[B3LYP] NaCsSb (space group I4/mmm) (remark: doubtful): theoretical largest spacing between adjacent energy levels near the Fermi level = 0.878 eV, theoretical electronic gap between occupied and empty levels = 0.878 eV
[r2SCAN50] Zn2MgSSe2 (space group Cm), Te atom occupying a Se lattice site (TeSe) (site 3 of 4), 1 in 8: theoretical largest spacing between adjacent energy levels near the Fermi level = 5.122 eV, theoretical electronic gap between occupied and empty levels = 5.122 eV
[HSE06] Zn2SiO4 (space group I-42d), Te substituting for Zn, 1 in 8 (remark: doubtful): theoretical largest spacing between adjacent energy levels near the Fermi level = 2.614 eV [measured: undoped Zn2SiO4 (willemite, R-3): band gap = 5.4 eV]
[DD-PBE0] AlKRbF5 (space group Pmmm), neutral Al vacancy defect (VAl), 32-atom cell: theoretical largest spacing between adjacent energy levels near the Fermi level = 5.425 eV, theoretical electronic gap between occupied and empty levels = 2.470 eV, total magnetization of the cell = 3 Bohr magnetons, highest spin moment of any atom = 0.756 Bohr magnetons
[HSE06] Mg2ZrTiO6 (space group P4mm), In substituting for Ti, 1 in 4: theoretical largest spacing between adjacent energy levels near the Fermi level = 3.629 eV, theoretical electronic gap between occupied and empty levels = 1.391 eV, total magnetization of the cell = 1 Bohr magnetons, highest spin moment of any atom = 0.746 Bohr magnetons
[DD-r2SCANH] CdS (space group R3m), neutral S vacancy defect (VS) (site 3 of 3), 24-atom cell: theoretical largest spacing between adjacent energy levels near the Fermi level = 2.767 eV, theoretical electronic gap between occupied and empty levels = 2.767 eV [measured: undoped CdS (P63mc): band gap = 2.42 eV]
[HSE06+SOC] SnI2O6F2 (space group P21), neutral F vacancy defect (VF) (site 2 of 2), 44-atom cell: theoretical largest spacing between adjacent energy levels near the Fermi level = 2.136 eV, theoretical electronic gap between occupied and empty levels = 1.186 eV, total magnetization of the cell = 0.996 Bohr magnetons, highest spin moment of any atom = 0.372 Bohr magnetons, largest orbital moment magnitude on any atom = 0.002 Bohr magnetons [measured: undoped SnI2O6F2 (P21): band gap = 4.08 eV]
[GW (G0W0@PBE)] PtBaS6 (space group P-1), neutral S vacancy defect (VS) (next to 1 Pt and 1 S), 24-atom cell: theoretical largest spacing between adjacent energy levels near the Fermi level = 1.941 eV, theoretical electronic gap between occupied and empty levels = 1.941 eV